Computed values

Hf2Pb in I4/mcm, tetragonal by r²SCAN (remark: without LO-TO splitting) → highest phonon wavenumber at q = 0 (without LO–TO splitting) 206 cm-1
LaAlSi in I41md, tetragonal by r²SCAN+SOC → enthalpy of formation -0.75 eV/atom
CuSiSO2 in Pmc21, orthorhombic by r²SCAN+D3(BJ) (remark: doubtful: two programs disagree under rVV10) → length of lattice vector b 6.059 Å, length of lattice vector c 7.991 Å
Co5Ti in Amm2, orthorhombic by GGA-PBEsol → theoretical VBM–CBM gap 0.00 eV
YZrTi2P2 in I4mm, tetragonal by GGA-PBEsol → bulk modulus K 132 GPa
BaCuBi in P-6m2, hexagonal by DFT-LDA → V/N 28.8 Å3/atom [lab value: BaCuBi (P63/mmc): volume = 30.43 Å³/atom (diffraction)]
CsKS in R-3m, rhombohedral, on the lattice of CsRbS by RS-DDH → theoretical VBM–CBM gap 3.84 eV
Ca3La2 in C2/m, monoclinic by HSE → V/N 41.8 Å3/atom
In3Al4P4As3 in R3m by DD-r²SCANH → theoretical VBM–CBM gap 1.79 eV
Si4GeSn3 in Pmm2, orthorhombic, +0.8% biaxial strain in the (010) plane by GGA-PBEsol → wavenumber of the lowest-lying optical phonon at the Brillouin zone centre (negative if imaginary) 62.04 cm-1
MgY3C in Pm-3m, cubic, +1% uniaxial strain along [110] by SevenNet-0 (machine-learned potential) → wavenumber of the lowest-lying optical phonon at the Brillouin zone centre (negative if imaginary) 95.74 cm-1
HfZrInAl in P4mm, tetragonal, on the lattice of HfTiInAl by r²SCAN (remark: doubtful) → out-of-plane (c-axis) ρλ product 32.18 10⁻¹⁶ Ω m²
MgHfIrAl in F-43m, cubic by WC → density of states N(E) averaged over approximately E_F ± 0.2 eV 0.227 states/eV per atom, mean magnitude of the group velocity on the Fermi surface 3.177 10⁵ m/s
Hf2ZrTiN4 in Pmm2, orthorhombic by optB88-vdW → density of states N(E) averaged over approximately E_F ± 0.2 eV 0.350 states/eV per atom
Cd2Mg3SSe4 in R3m by GGA-PBEsol → wavenumber of the lowest-lying optical phonon at the Brillouin zone centre (negative if imaginary) 26.16 cm-1
HfSiC2 in P3m1, trigonal by PET-OMAD-S+D3(BJ) (machine-learned potential) → wavenumber of the lowest-lying optical phonon at the Brillouin zone centre (negative if imaginary) 147.0 cm-1